Computed values

Crystal; Symmetry; Theory; Volume [Å³ per atom]; experiment
β-lithium aluminide; -; PET-OMat (a learned potential that was trained on PBE), at its own relaxed structure and not DFT's; 15.9; -
BaSm2ZnO5; Pnma, orthorhombic; DFT-PBEsol; 14.3; volume 14.64 Å³/atom (diffraction)